Formula; Space group; Case; experiment; Functional; Remark; Calculated direct band gap [eV]
K3F2Br; Immm; -; -; HSE; -; 5.840
monoclinic I6InLu; No. 5; -; -; SCAN; -; 2.098
monoclinic Sb5ScSe6Te3; No. 8; -; -; HSE06+D3; -; 1.005
tetragonal GeHgTe4Tl2; No. 121; (100) slab, 8.3 Å thick layer; -; r²SCAN; -; 1.419
orthorhombic CuGeNO; No. 26; -; -; TASK; -; 2.129
tetragonal H4KMgRb; No. 107; -; -; PBEsol+D3(BJ); -; 3.496
monoclinic Ga2In2Se3Te; No. 6; isolated sheet, 2 monolayers; -; vdW-DF; -; 0.688
tetragonal CaO6SrTi2; No. 121; (100) slab, 10.8 Å thick layer; -; BEEF-vdW; -; 2.594
monoclinic As5Ga4In; No. 8; (010) slab, 8.1 Å thick layer; Ga0.8In0.2As (alloy, F-43m): band gap = 1.13 eV (film, 300 K, direct, epitaxial single crystal on (100) GaAs, n = 1e17 to 1e18 cm-3, electroreflectance); HSE12s; -; 1.887
MgCd4O5; I-4; (100) surface, 11.8 Å film; -; HSE03; -; 0.768
cubic Br3CsIn; No. 225; (110) slab, 16.1 Å thick layer; -; r²SCAN+rVV10; -; 1.076
monoclinic O6SrTa2; No. 12; -; O6SrTa2 (orthorhombic, Pnma): band gap = 4.4 eV; HSEsol; -; 5.694
lisiguangite (BiCuPtS3); -; -; -; HSE; -; 1.448
monoclinic Hf3S4Se4Ti; No. 8; -; -; r²SCAN+rVV10; -; 0.422
triclinic NbS3; -; isolated sheet, 2 monolayers; bulk NbS3 (type II, P21/m): band gap = 0.38 eV (Peierls (CDW) gap 2Δ, below the Peierls transition, resistivity); GAM; -; 0.777
ZrICl; C2/m; sheet, 1 layer; -; revTPSS; -; 0.706
Sc3InGaN5; Imm2; (010) surface, 6.8 Å film; -; r²SCAN+rVV10; -; 1.291
orthorhombic F4Pd; No. 43; (100) slab, 13.8 Å thick layer; -; GGA-PBEsol; doubtful: the gap is so narrow that the bands may be crossed or inverted; 0.071
AcOCl; P4/nmm; (100) surface, 8.4 Å film; -; HSE; -; 5.337
Ag2HgGeS3Se; Cm; (010) surface, 15.9 Å film; -; HISS+SOC; -; 2.107
tetragonal CaLa2N4Th; No. 139; (100) slab, 12.8 Å thick layer; -; r²SCAN+D4; -; 1.145
SrAlSiH; P3m1; -; -; r²SCAN; -; 1.493
trigonal Al3As2InSb2; No. 156; (11-20) slab, 8.5 Å thick layer; -; HSE; -; 1.776
tetragonal AlI4Na; No. 82; (100) slab, 17.8 Å thick layer; -; HISS+SOC; -; 5.107
monoclinic SSe2Te2Zn5; No. 8; (010) slab, 4.1 Å thick layer; -; HSE; -; 3.417
rhombohedral KRhSe2; No. 166; (11-20) slab, 7.7 Å thick layer; -; TASK; -; 0.797
CsZnBr3; C2/m; (001) surface, 5.8 Å film; -; HSEsol; -; 5.437
rhombohedral O3Sn2; No. 148; isolated sheet, 1 monolayer; -; DFT-LDA; -; 3.142
monoclinic O8Sn3Sr2; No. 12; -; -; HSE; -; 4.531
tetragonal Ba3In2O4S2; No. 139; (101) slab, 4.2 Å thick layer; -; HSE; -; 2.102
orthorhombic As2In3P; No. 44; (100) slab, 8.5 Å thick layer; bulk As2In3P (alloy, F-43m): band gap = 0.7 eV (0 K, transmission edge and photoluminescence); HSE; -; 1.667
rhombohedral AgInSe2; No. 166; (11-20) slab, 9.9 Å thick layer; bulk AgInSe2 (chalcopyrite, I-42d): band gap = 1.22 eV (300 K, optical absorption); HSE; doubtful; 0.441